Calculated properties

formula	space group	case	functional	remark	result	measured
TiTa<sub>3</sub>Nb<sub>2</sub>C<sub>3</sub>	P3m1, trigonal	-	PET-OMat-S (machine-learned potential)	-	bulk modulus 208 GPa	-
FeIr<sub>4</sub>	I4/m, tetragonal	-	PET-OMat-S (machine-learned potential)	not the ground state	elastic constant C44 244.6 GPa; Poisson's ratio (Hill average) 0.172; longitudinal speed of sound in a polycrystal 4.968 km/s; transverse speed of sound in a polycrystal 3.127 km/s; elastic Debye temperature 427.2 K	-
NaRbBi<sub>2</sub>Se<sub>4</sub>	C2, monoclinic	cell parameters taken from NaRbBi<sub>2</sub>S<sub>4</sub>	PBEsol	doubtful	mean electronic relative permittivity 12.17; long-wavelength refractive index (mean over directions) 3.489	-
Mn3FeNi2	P4/mmm	-	MEAM (force field)	doubtful: it relaxed to a cell whose proportions differ from the given one's by over 8%	volume 11.8 Å³/atom	-
LaBr<sub>2</sub>I	Cmcm, orthorhombic	-	LDA	doubtful: it relaxed to a cell whose proportions differ from the given one's by over 8%	volume 29.7 Å³/atom	-
fluorite-type SrCl<sub>2</sub>	Fm-3m, cubic	-	PBEsol	-	mean lattice thermal conductivity at 300 K 2.845 W/(m K); mean lattice thermal conductivity at 300 K with a single isotope of each element 2.867 W/(m K)	thermal conductivity = 2.3 W/(m K) (300 K)
TaNb<sub>4</sub>Mo	Cmmm, orthorhombic	-2% uniaxial deformation along [100]	r2SCAN	-	longest distance from Nb to its first shell of neighbours 3.356 Å; mean transverse strain 0.760 %	-
NbMo	Imma, orthorhombic	-	r2SCAN+SOC	-	volume 16.7 Å³/atom	-